tetragonal Co2B in I4/mcm, Ge_Co defect, 1 in 16 by PBEsol => lattice parameter along the a axis 4.951 angstrom, lattice parameter c 4.166 angstrom, mean dopant-site bond length (CN = 15) 2.476 angstrom, relative variation of the volume per atom 1.535 %
tetragonal Sr2Ag3Zn4Sn in P-4m2 by r2SCAN => lattice parameter along the a axis 4.473 angstrom, lattice parameter c 11.06 angstrom
tetragonal Sc5Ru4In in P4/mmm by r2SCAN => lattice parameter along the a axis 3.232 angstrom, lattice parameter c 16.79 angstrom, mass density 7.043 g/cm³, ⟨dNN⟩ 2.775 angstrom, minimum distance between any two atoms 2.694 angstrom
triclinic Sc8Hf2Zr in P-1 by r2SCAN => lattice parameter along the a axis 4.560 angstrom, lattice parameter b 7.228 angstrom, lattice parameter c 8.638 angstrom, mass density 5.058 g/cm³, ⟨dNN⟩ 3.172 angstrom, minimum distance between any two atoms 3.123 angstrom
chalcopyrite AgGaS2 in I-42d by r2SCAN => lattice parameter along the a axis 5.757 angstrom; vs experiment: a = 5.757, c = 10.304 Å (X-ray diffraction)
Nb4N5 in I4/m, Na substituting for Nb, 1 in 16 by r2SCAN => lattice parameter along the a axis 6.910 angstrom, lattice parameter c 4.279 angstrom, mean dopant-site bond length (CN = 6) 2.259 angstrom, relative variation of the volume per atom 0.856 %
L12 TaRh3, vanadium dopant on a tantalum site, 1 in 8 by r2SCAN => lattice parameter along the a axis 3.859 angstrom, mean dopant-site bond length (CN = 12) 2.698 angstrom, relative variation of the volume per atom -0.807 %
hexagonal La2Cu3Al in P6_3/mmc by r2SCAN => lattice parameter along the a axis 5.639 angstrom, lattice parameter c 8.444 angstrom, mass density 7.076 g/cm³, ⟨dNN⟩ 2.750 angstrom, minimum distance between any two atoms 2.600 angstrom
tetragonal Pu3Al in P4mm, Sn_Al defect, 1 in 8 by PBEsol => lattice parameter along the a axis 4.558 angstrom, lattice parameter c 3.828 angstrom, mean dopant-site bond length (CN = 14) 3.242 angstrom, relative variation of the volume per atom 1.828 %
tetragonal YNb2Pd9 in P4/mmm by r2SCAN => lattice parameter along the a axis 3.983 angstrom, lattice parameter c 12.03 angstrom
rhombohedral In7AlAs8 in R3m by r2SCAN => lattice parameter along the a axis 4.281 angstrom, lattice parameter c 83.95 angstrom
trigonal Ti2Pt2Se5Te3 in P3m1, I_Te defect (site 2 of 3), 1 in 9 by rVV10 => lattice parameter along the a axis 3.830 angstrom, lattice parameter c 23.33 angstrom, mean dopant-site bond length (CN = 3) 2.819 angstrom, relative variation of the volume per atom 1.118 %
monoclinic Ag2HgGeSe2Te2 in C2, Cd_Hg defect, 1 in 4 by r2SCAN => lattice parameter along the a axis 13.68 angstrom, lattice parameter b 6.150 angstrom, lattice parameter c 6.130 angstrom, mean dopant-site bond length (CN = 4) 2.789 angstrom, relative variation of the volume per atom -0.023 %
orthorhombic RhCo2Ni3Al6 in Amm2, Pd_Co defect (site 2 of 2), 1 in 4 by r2SCAN => lattice parameter along the a axis 2.918 angstrom, lattice parameter b 5.823 angstrom, lattice parameter c 17.26 angstrom, mean dopant-site bond length (CN = 8) 2.551 angstrom, relative variation of the volume per atom 3.042 %
cubic Sn2F3Cl in P2_13 by r2SCAN => lattice parameter along the a axis 7.828 angstrom
AgCd2GaS4 in Pmn21, Pt substituting for Ag, 1 in 4 by HSE06 => lattice parameter along the a axis 8.214 angstrom, lattice parameter b 6.853 angstrom, lattice parameter c 6.645 angstrom, mean dopant-site bond length (CN = 4) 2.463 angstrom, relative variation of the volume per atom -1.266 %
tetragonal La4YCu5 in P4/mmm, K_La defect (14-fold site), 12.5% K by r2SCAN => lattice parameter along the a axis 3.627 angstrom, lattice parameter c 18.05 angstrom, mean dopant-site bond length (CN = 14) 3.437 angstrom, relative variation of the volume per atom 1.084 %
BaPd2GeAs in I4/mmm by r2SCAN => lattice parameter along the a axis 4.448 angstrom, lattice parameter c 21.30 angstrom
melilite-type Ba2MgGe2O7, B_Ge defect, 1 in 4 by r2SCAN => lattice parameter along the a axis 8.282 angstrom, lattice parameter c 5.494 angstrom, mean dopant-site bond length (CN = 4) 1.481 angstrom, relative variation of the volume per atom -3.676 %
cubic U3Pt3Sn4 in I-43d by PBEsol (remark: not the ground state) => lattice parameter along the a axis 9.555 angstrom
rhombohedral Cd2Zn3Te5 in R3m, As_Te defect (site 4 of 5), 1 in 20 by r2SCAN => lattice parameter along the a axis 4.407 angstrom, lattice parameter c 54.83 angstrom, mean dopant-site bond length (CN = 4) 2.434 angstrom, relative variation of the volume per atom -1.380 %
rhombohedral Ti2Ru3Sb2 in R3m, Pb_Sb defect (11-fold site), 1 in 14 by r2SCAN => lattice parameter along the a axis 4.382 angstrom, lattice parameter c 21.28 angstrom, mean dopant-site bond length (CN = 11) 2.926 angstrom, relative variation of the volume per atom 0.373 %
monoclinic Ag4CdGe2S7 in Cc, Pd_Ag defect (site 4 of 4), 1 in 8 by r2SCAN => lattice parameter along the a axis 17.38 angstrom, lattice parameter b 6.797 angstrom, lattice parameter c 10.63 angstrom, mean dopant-site bond length (CN = 4) 2.533 angstrom, relative variation of the volume per atom -1.220 %
orthorhombic Hf2Zn3Ga in Fmmm by r2SCAN => lattice parameter along the a axis 6.323 angstrom, lattice parameter b 8.512 angstrom, lattice parameter c 14.74 angstrom
trigonal Al₄AsIn₂N₅ in P3m1, erbium substitutional on indium (site 2 of 2), 1 out of 8 by PBEsol => lattice parameter along the a axis 3.351 angstrom, lattice parameter c 17.08 angstrom, mean dopant-site bond length (CN = 4) 2.189 angstrom, relative variation of the volume per atom 0.359 %
orthorhombic Y3Co3In in Cmcm, Sn_In defect, 1 in 6 by r2SCAN => lattice parameter along the a axis 4.290 angstrom, lattice parameter b 10.12 angstrom, lattice parameter c 13.11 angstrom, mean dopant-site bond length (CN = 4) 2.715 angstrom, relative variation of the volume per atom -0.003 %
hexagonal PdCoGe in P-62m, Fe_Co defect, 1 in 9 by r2SCAN (remark: not the ground state; doubtful: the cells may differ in a second way, such as a distortion that only some of them made, so their differences needn't come from the stated change) => lattice parameter along the a axis 6.854 angstrom, lattice parameter c 3.058 angstrom, mean dopant-site bond length (CN = 13) 2.795 angstrom, relative variation of the volume per atom 1.145 %
orthorhombic Ge7C in Pmm2, P_Ge defect (site 2 of 5), 7.14% P by r2SCAN => lattice parameter along the a axis 3.851 angstrom, lattice parameter b 7.688 angstrom, lattice parameter c 5.290 angstrom, mean dopant–nearest-neighbour distance 1.850 angstrom, relative variation of the volume per atom -0.842 %
MgZn3O4, (100) film, about 11 Å thick by PBEsol => lattice parameter along the a axis 4.252 angstrom, lattice parameter b 8.512 angstrom, ⟨dNN⟩ 2.109 angstrom, thickness between the outermost atoms 8.565 angstrom
GaAlBN3 in P21, Zn substituting for B, 1 in 6 by r2SCAN => lattice parameter along the a axis 5.158 angstrom, lattice parameter b 4.846 angstrom, lattice parameter c 5.172 angstrom, mean dopant-site bond length (CN = 4) 1.926 angstrom, relative variation of the volume per atom 4.063 %
rhombohedral TiCu3Te3Se in R3m, S_Te defect, 1 in 12 by r2SCAN => lattice parameter along the a axis 8.252 angstrom, lattice parameter c 10.04 angstrom, mean dopant-site bond length (CN = 4) 2.309 angstrom, relative variation of the volume per atom -1.638 %
orthorhombic Ta11Nb in Cmmm, Pb_Ta defect (site 2 of 5), 3.03% Pb by r2SCAN => lattice parameter along the a axis 4.688 angstrom, lattice parameter b 14.05 angstrom, lattice parameter c 6.633 angstrom, mean dopant-site bond length (CN = 8) 2.997 angstrom, relative variation of the volume per atom 0.848 %